{"formula": "Ca2MgBiAs", "sg": "Cmc21", "xc": "DD-RSH-CAM", "computed VBM–CBM gap [eV]": 1.20}
{"formula": "Ta₂Fe", "sg": "#164", "case": "at 2.5 GPa", "xc": "HSE06", "average volume per atom [Å^3/atom]": 15.2}
{"formula": "Ba₂TlIO₆", "sg": "#146", "case": "on the lattice of Sr2TlIO6", "xc": "PBEsol", "wavenumber of the lowest-lying optical phonon at the Brillouin zone centre (negative if imaginary) [cm^-1]": -74.91, "one-third of the trace of the high-frequency dielectric tensor": 5.492, "static refractive index n(0) averaged over directions": 2.344}
{"formula": "Ta6CN5", "sg": "P-6m2", "xc": "PET-OMat-S (machine-learned potential)", "K0 [GPa]": 331}
{"formula": "PbO", "sg": "#62", "case": "at 1 GPa", "xc": "LDA", "wavenumber of the lowest-lying optical phonon at the Brillouin zone centre (negative if imaginary) [cm^-1]": 19.42}
{"formula": "Li3Ga", "sg": "Fm-3m", "case": "-2.4% biaxial strain in the (110) plane", "xc": "r²SCAN", "ρ [g/cm^3]": 2.457, "mean nearest-neighbor separation [Å]": 2.678, "shortest Ga nearest-neighbour distance [Å]": 2.681, "longest Ga bond length in the first coordination shell [Å]": 2.738, "strain perpendicular to the (110) plane [%]": 0.894}
{"formula": "B3N2P", "sg": "I-4m2", "xc": "LDA", "formation energy [eV/atom]": -0.94}
{"formula": "Hf₃Ge", "sg": "#221", "xc": "r²SCAN", "ρ [g/cm^3]": 12.82, "mean nearest-neighbor separation [Å]": 3.031, "unit-cell parameter a [Å]": 4.286, "average nearest-neighbor distance at the 12-coordinate Hf site [Å]": 3.031}
{"formula": "Ti₂SSe₃", "sg": "#6", "case": "+1.5% uniaxial strain along [100]", "xc": "r2SCAN+D3(BJ)", "average volume per atom [Å^3/atom]": 21.5}
{"formula": "HfZrTa₂N₄", "sg": "#25", "xc": "MACE-MPA-0 (machine-learned potential)", "K0 [GPa]": 310}
{"formula": "V₃S₂", "sg": "#139", "xc": "rev-vdW-DF2", "wavenumber of the lowest-lying optical phonon at the Brillouin zone centre (negative if imaginary) [cm^-1]": 80.01}
{"formula": "IrNi5", "sg": "Cmmm", "case": "-0.75% biaxial strain in the (010) plane", "xc": "r²SCAN", "remark": "without LO-TO splitting", "highest Γ-point phonon frequency [cm^-1]": 281}
{"formula": "Sc₂ZrN₃", "sg": "#164", "xc": "r2SCAN+SOC", "average volume per atom [Å^3/atom]": 11.6}
{"formula": "Ba₂BiNbO₆", "sg": "#12", "xc": "LDA", "formation energy [eV/atom]": -2.90}
{"formula": "NiCoS₂", "sg": "#115", "xc": "rVV10", "remark": "not the ground state; without LO-TO splitting", "highest Γ-point phonon frequency [cm^-1]": 327}
{"formula": "CoV", "sg": "Pm-3m", "xc": "MACE-MPA-0 (machine-learned potential)", "formation energy [eV/atom]": -0.05}
{"formula": "Na₂YBiO₄", "sg": "#10", "xc": "r2SCAN+D3(BJ)-ATM", "hole effective mass (harmonic mean over directions) [m_0]": 1.046}
{"formula": "Mg₃Nb₂O₈", "sg": "#166", "xc": "BLYP", "remark": "doubtful", "hole effective mass (harmonic mean over directions) [m_0]": 2.573}
{"formula": "chalcopyrite MgSiP₂", "sg": "#122", "experiment": "volume = 20.65 Å³/atom (diffraction)", "xc": "HSE06", "average volume per atom [Å^3/atom]": 20.7}
{"formula": "Mg2Zn5Te7", "sg": "R3m", "xc": "HSE06", "computed VBM–CBM gap [eV]": 2.32}
{"formula": "L10 CoPt", "sg": "#123", "experiment": "net moment = 1.2 μB/atom", "xc": "revTPSS", "total magnetic moment per atom [μB/atom]": 1.14}
{"formula": "Ca2RhNiZn", "sg": "Imm2", "case": "at 3 GPa", "xc": "PET-OMat-S (machine-learned potential)", "average volume per atom [Å^3/atom]": 19.1}
{"formula": "ZrTaRu2", "sg": "P4/mmm", "xc": "r²SCAN", "unit-cell parameter a [Å]": 3.156, "cell parameter along the c axis [Å]": 6.629, "ρ [g/cm^3]": 11.93, "mean nearest-neighbor separation [Å]": 2.749}
{"formula": "HgSb2F8", "sg": "C2/m", "xc": "AK13", "average electron effective mass [m_0]": 1.91}
{"formula": "Fe6Al3VSi2", "sg": "Cmmm", "case": "+1.6% uniaxial strain along [001], other dimensions held", "xc": "r²SCAN", "wavenumber of the lowest-lying optical phonon at the Brillouin zone centre (negative if imaginary) [cm^-1]": 194.4}
{"formula": "SrLa₂Au", "sg": "#99", "xc": "PBEsol", "formation energy [eV/atom]": -0.33}
{"formula": "MoNb₄CN₄", "sg": "#156", "xc": "PBEsol", "average volume per atom [Å^3/atom]": 10.6}
{"formula": "SrSnF6", "sg": "R-3m", "xc": "PBEsol+U", "remark": "without LO-TO splitting", "highest Γ-point phonon frequency [cm^-1]": 578}
{"formula": "H₄NBr phase III", "case": "+1.5% uniaxial strain along [100]", "experiment": "unstrained H4NBr (phase II, disordered cubic (CsCl type), P-43m): highest zone-centre phonon = 3135 cm⁻¹ (single crystal, 300 K, F2 N-H stretch (nu3), highest Raman-active fundamental, Raman scattering)", "xc": "HSE06+D3", "remark": "without LO-TO splitting", "highest Γ-point phonon frequency [cm^-1]": 3297}
{"formula": "Ti₆PdPt", "sg": "#200", "case": "+1.5% biaxial strain in the (110) plane", "xc": "HSE06", "average volume per atom [Å^3/atom]": 16.0}
{"formula": "SnSi₇", "sg": "#115", "case": "+1% biaxial strain in the (001) plane, other dimensions held", "xc": "rVV10", "computed VBM–CBM gap [eV]": 0.34}
{"formula": "Al₃As₂Sb", "sg": "#156", "case": "-1% biaxial strain in the (0001) plane", "xc": "HSE06", "computed VBM–CBM gap [eV]": 1.23}